DFT results

ordered Mg0.5Zn0.5O (P3m1), 3 + 3 superlattice by HSE06 => calculated band gap E_g 3.16 eV; vs experimental value: Mg0.5Zn0.5O (alloy): band gap = 4.5 eV (film, metastable solid solution)
CuPtMg4 (I422) by PET-OMat-S (machine-learned potential) => lowest optical phonon frequency at Γ (imaginary shown as negative) 118.4 cm^-1
Al4Ti (I4/mmm) by PBEsol (remark: without LO-TO splitting) => ω_max(Γ) 305 cm^-1
HfRb2Br6 (Fm-3m), on the lattice of Rb2HfCl6 by HSE06 => average nearest-neighbour interatomic distance 2.817 Å, avg. 1NN shell distance (Br site) 2.578 Å
Ta2C (Pnnm) by LDA+SOC => density of electronic states g(E) within roughly 0.2 eV on either side of the Fermi level 0.280 states/eV per atom
ordered Ti0.5Hf0.5C (R-3m) by LAK => mean atomic volume 11.5 A^3/atom
hexagonal WC (P-6m2), +4.5% shear strain between [0001] and [11-20] by r2SCAN => density of electronic states g(E) within roughly 0.2 eV on either side of the Fermi level 0.137 states/eV per atom, strain energy E_s 20.75 meV per atom, shear stress 14.10 GPa
rutile MgF2 (P42/mnm) by PET-MAD-S 1.6 (machine-learned potential) => mean atomic volume 10.8 A^3/atom; vs experimental value: volume = 10.73 Å³/atom (diffraction)